First-principles data

* monoclinic KDy(C2O4)(SO4)·H2O (space group P2_1/c): r2SCAN+rVV10 mean atomic volume 11.4 Å3/atom [measured: volume = 12.27 Å³/atom (273 K, diffraction)]
* orthorhombic Cs3AuGe4 (space group Pmmn): r2SCAN shifted to the HSE06 gap computed absorption onset relative to the band gap 0.11 eV, absorption threshold for vertical transitions at α = 10 μm⁻¹ 1.56 eV, ideal solar cell efficiency η (thickness L = 0.5 μm, direct absorption) 29.5 %